formula, symmetry, system, functional, remark, result, measured
hexagonal Ga4Se3S, P6_3mc, -, SevenNet-0+D3(BJ) (machine-learned potential), -, volume 24 Å³/atom, -
trigonal IST, P-3m1, -, PBEsol, -, resistivity from phonons at 300 K (in the basal plane) 15.21 μΩ cm; resistivity from phonons at 300 K (along c) 14.81 μΩ cm; electron-phonon coupling constant λ 0.370; electrons' mean free path at 300 K 12.25 nm, -
hexagonal AgPdGa, P-6m2, -, LDA, -, density of states within about 0.2 eV of the Fermi level 0.342 states/eV per atom; mean Fermi velocity 8.878 10⁵ m/s, -
IrGe2, Pnnm, -, PBEsol, -, density of states within about 0.4 eV of the Fermi level 0.411 states/eV per atom; shear modulus (Hill average) 73.15 GPa; Young's modulus (Hill average) 189.4 GPa; Poisson's ratio (Hill average) 0.295; longitudinal speed of sound in a polycrystal 4.773 km/s; transverse speed of sound in a polycrystal 2.575 km/s, -
LaNaOSe, P4/nmm, -, DD-RSH-CAM, -, computed smallest direct gap 4.333 eV, -
AuGaTe2, I-42d, -, LAK, -, volume 32 Å³/atom, -
TiCu2Si, P4/mmm, -, rev-vdW-DF2, -, volume 13 Å³/atom, -
monoclinic PNO2F6, C2/m, -, HSE06+D3, -, computed band gap 5.7 eV, -
monoclinic V2Al3, C2/m, -, PET-OMAD-S (machine-learned potential), -, energy of formation -0.2 eV/atom, -
trigonal WMo3S4Se2Te2, P3m1, -, rVV10, -, energy of formation -0.6 eV/atom, -
monoclinic YInSc2B2N6, Cm, -, r2SCAN, doubtful, hole mass (harmonic mean over directions) 0.793 m_e, -
orthorhombic WSO2, Cmmm, -, r2SCAN+SOC, doubtful: the cell and its end members may not have kept one structure, energy of mixing from WO3 and WS3 in the P6/mmm structure 259.5 meV/atom, -
trigonal Zr2SnPtSe8, P3m1, "+3% biaxial strain in the (0001) plane, other dimensions held", rVV10, -, lowest optical phonon at the zone centre (negative if imaginary) 13.67 cm⁻¹, -
hexagonal NiSn, P6_3/mmc, -, r2SCAN, without LO-TO splitting, top optical phonon 257 cm-1, -
Li2TiO3, Cmmm, -, r2SCAN, -, volume 9 Å³/atom, Li2TiO3 (C2/c): volume = 8.86 Å³/atom (diffraction)
cubic SrCaPtAu, F-43m, -, PBEsol, -, elastic Debye temperature 184.5 K, -
CsY2TlTe4, P-6m2, -, SCAN, -, energy of formation -1.4 eV/atom, -
tetragonal Ti2ZnNi3Al2, P-4m2, -, MACE-MPA-0 (machine-learned potential), -, lowest optical phonon at the zone centre (negative if imaginary) 45.07 cm⁻¹, -
trigonal Mg2CdHgTe4, P3m1, -2% biaxial strain in the (0001) plane, HSE06, -, lowest optical phonon at the zone centre (negative if imaginary) 22.73 cm⁻¹, -
hexagonal Ge2Si, P-62m, -, mBEEF, doubtful: it includes the strain energy of another functional's geometry, energy of formation 0.6 eV/atom, -
rock-salt indium monoselenide, -, -, r2SCAN+D4, -, energy of formation -0.6 eV/atom, "InSe (phase not stated): formation enthalpy = -118 kJ/mol (powder, 298.15 K, uncertainty 13 kJ/mol, auxiliary data not documented, oxygen combustion calorimetry)"
cubic Zr6PtIn, Pm-3, -, PBEsol, -, volume 20 Å³/atom, -
rhombohedral In2PBi, R3m, -, N12, -, lowest optical phonon at the zone centre (negative if imaginary) 19.32 cm⁻¹, -
orthorhombic NbCoMo4, Cmm2, +2.4% biaxial strain in the (001) plane, rVV10, -, density of states within about 0.2 eV of the Fermi level 0.781 states/eV per atom, -
Sr2SnO4, Cmce, at 10 GPa, PBEsol, without LO-TO splitting, top optical phonon 826 cm-1, -
tetragonal GeSiC2, P-4m2, at 10 GPa, r2SCAN, -, lattice constant a 3.111 Å; lattice constant c 4.391 Å; density 4.873 g/cm³; mean distance to the nearest neighbour 1.887 Å; shortest distance from Ge to its first shell of neighbours 1.940 Å; longest distance from Ge to its first shell of neighbours 1.940 Å, -
MgCd2ZnO4, Pmm2, -, PBEsol, -, computed smallest direct gap 0.386 eV, -
trigonal BaLaSi2Ge2, P-3m1, -, r2SCAN+D3(BJ), doubtful: it includes the strain energy of another functional's geometry, energy of formation -0.6 eV/atom, -
SrCdAgSn2, I-4m2, -, r2SCAN+D3(BJ), -, energy of formation -0.4 eV/atom, -
rhombohedral Pb4GeSe3Te2, R3m, on the lattice of Pb4SnSe3Te2, PBEsol, -, computed band gap 0.2 eV, -
Sb2S2Te, C2/m, -, rev-vdW-DF2, -, energy of formation -0.2 eV/atom, -
tetragonal AgGaGeSe4, I-4, "+2.4% uniaxial strain along [100], other dimensions held", GW (G₀W₀@HSE06), -, computed band gap 2.5 eV, unstrained AgGaGeSe4 (tetragonal): band gap = 2.27 eV